Simulation summary

YSc3O6 (R3), neutral Y-on-Sc antisite (site 3 of 3), 40-atom cell | DFT (PBEsol) | average nearest-neighbor outward relaxation at the defect site 0.083 angstrom | maximum displacement of a host atom from its unrelaxed position 0.095 angstrom
Y2Sc3N5 (Immm), (010) slab, 9.3 Å thick film | DFT (PBEsol) | conduction band minimum below the vacuum level 3.31 eV
boron nitride (P-6m2), two-dimensional (2D) nanosheet, number of layers: 3 | rVV10 | VBM depth below vacuum 5.82 eV
ordered Hg0.5Zn0.5S (P6_3mc), (10-10) slab, 6.8 Å thick film | r2SCAN meta-GGA | surface energy 0.33 J/m2
CoCuAl2 (Cmmm), (010) surface, 14.0 Å film | r2SCAN meta-GGA | electronic density of states near the Fermi level (within about 0.2 eV) 0.644 states/eV per atom
ferric chloride (P312), two-dimensional (2D) nanosheet, 1L | rev-vdW-DF2 | conduction band minimum below the vacuum level 6.98 eV
Cd2PI (R3m) | DFT (PBEsol) | unit-cell parameter a 4.350 angstrom | length of lattice vector c 22.66 angstrom | theoretical density 5.134 g/cm^3 | mean NN distance 2.590 angstrom | minimum atomic pair distance r_min 2.441 angstrom
ordered RbCuCl1.5Br1.5 (Cm) | DFT (PBE) | computed E_g 0.00 eV
Hf6C5 (C2/m), (110) surface, 14.1 Å film | DFT (PBE) | electronic density of states near the Fermi level (within about 0.2 eV) 0.369 states/eV per atom
SrNi2As2 (I4/mmm), As_i (q = 0) center, +1.2% biaxial strain in the (001) plane of the ordered structure, 25-atom supercell | WC | electronic density of states near the Fermi level (within about 0.4 eV) 0.614 states/eV per atom
LaY3O4I4 (I4mm) | PBE+D3(BJ) | formation energy -2.96 eV atom⁻¹
Ge3Si3N8 (R-3m), C substituting for N (next to 2 Ge and 2 Si), 1 in 16 | DFT (PBEsol) | substitution energy E_sub 3.69 eV
NaBi (P4/mmm), Zr_Na center, site fraction 1/16 | DFT (PBE) | unit-cell parameter a 3.506 angstrom | length of lattice vector c 4.758 angstrom | average distance from the dopant site to its 12 nearest neighbors 3.366 angstrom | change in average atomic volume 0.618 %
IrSbS (Pmn2_1), (100) slab, 7.7 Å thick film | PET-MAD-S 1.6 (machine-learned potential) | surface energy 1.57 J/m2
ordered In0.2Ga0.6Al0.2P (R3m), (11-20) slab, 5.9 Å thick film | r2SCAN meta-GGA | conduction band minimum below the vacuum level 4.88 eV
CoPt2Ni (Pmmm) | MACE-MPA-0 (machine-learned potential) | lowest zone-centre optic mode frequency (negative when imaginary) 82.29 cm-1
ordered Sn0.25Ge0.75 (Cc) | DFT (PBE) (remark: doubtful: it includes the strain energy of another functional's geometry) | enthalpy of mixing ΔH_mix with respect to pure Ia-3 tin and Ia-3 germanium 12.79 meV per atom
ScGaAl2P4 (P4/mmm) | DFT-LDA | electronic density of states near the Fermi level (within about 0.2 eV) 0.291 states/eV per atom
1T-hafnium diselenide, two-dimensional (2D) nanosheet, 1L | PBE+D3(BJ) | VBM depth below vacuum 5.48 eV
hexagonal Na3Sb (P63/mmc), (0001) surface, 19.1 Å film | r2SCAN meta-GGA | VBM depth below vacuum 2.89 eV [experimental value: Na3Sb (P63/mmc): ionisation energy = 3.1 eV (film, photoelectric threshold energy, photoemission threshold)]
Mn2PtNi (Cmmm) | SevenNet-0 (machine-learned potential) (remark: doubtful: it relaxed to a cell whose proportions differ from the given one's by over 8%) | volume per atom 13.9 Å³/atom
ordered Hf0.5Ti0.5O2 (P2/c) | DFT (PBEsol) | unit-cell parameter a 5.459 angstrom | lattice parameter b 5.469 angstrom | length of lattice vector c 5.728 angstrom | theoretical density 6.398 g/cm^3 | mean NN distance 1.945 angstrom | ∠(a, c) of the conventional cell 118.2 degrees [experimental value: Hf0.5Ti0.5O2 (Pbcn): density = 7.21 g/cm³]
In2GaAs2Sb (P3m1) | DFT (PBE) | electronic density of states near the Fermi level (within about 0.4 eV) 0.089 states/eV per atom
CdZnTe2 (P3m1), (11-20) surface, 4.4 Å film | HSE06@PBE | conduction band minimum below the vacuum level 2.92 eV
niobium disulfide, V_S (q = 0) center in a sheet, calculated in a cell of 36 atoms | optB88-vdW | electronic density of states near the Fermi level (within about 0.4 eV) 0.553 states/eV per atom
boron phosphide, (110)-cut slab, thickness t ≈ 10 Å | DFT (PBEsol) | unit-cell parameter a 3.196 angstrom | lattice parameter b 4.521 angstrom | mean NN distance 1.924 angstrom | z_max − z_min of the atomic positions 8.263 angstrom
Hf3ZrO8 (Amm2), neutral O vacancy (site 1 of 6), 24-atom cell, from the pure elements | DFT (PBEsol) | formation energy E_f 6.13 eV
ordered BaZr0.5Hf0.25Ti0.25O3 (I4mm), N_O center (site 5 of 5), 4.17% N-doped | HSEsol | computed electronic gap between occupied and empty levels 1.858 eV | M_tot per cell 1 μB | maximum spin magnetic moment on a single atom 0.530 μB
Mg3Au (P-3c1) | EAM (force field) | volume per atom 22.1 Å³/atom [experimental value: volume = 19.73 Å³/atom (diffraction)]
Bi2O2Se (I4/mmm), (101) surface, 11.2 Å film | LAK | computed E_g 1.90 eV
ordered Zr0.5Ti0.5SeTe, I_Se center (next to 2 Ti and 1 Zr) in a sheet, 25% I-doped | rSCAN (remark: doubtful) | work function φ 4.78 eV
PtNiZn2, (110)-cut slab, thickness ≈ 9 Å, indexed as {101} in the underlying tetragonal cell, Pd substituted for the outermost Ni | RPBE (remark: doubtful) | work function φ 4.14 eV